1. carborundum (SiC) in Pmma: LDA atomic volume 10.4 Å³/atom [expt.: SiC (R3m): volume = 10.33 Å³/atom (diffraction)]